Computed values

indium monoantimonide-IV (space group Cmcm), +1.2% uniaxial strain parallel to [100] by DFT (LDA) → DOS within ~0.4 eV of E_F 0.389 states/eV per atom
rhombohedral dibismuth tritelluride (space group R-3m) by HSE06+D3(BJ) → theoretical bandgap energy 0.85 eV; vs experiment: band gap 0.15 eV (rhombohedral tetradymite, spectroscopy)